- geversite (platinum diantimonide): SevenNet-l3i5 (machine-learned potential) volume per atom 23.4 Å^3/atom; vs experiment: volume 22.28 Å³/atom (diffraction)
- B6P (boron subphosphide) (space group R-3m), +0.5% uniaxial strain along [0001]: DFT-PBE (remark: without LO-TO splitting) highest phonon wavenumber at q = 0 (without LO–TO splitting) 1035 cm^-1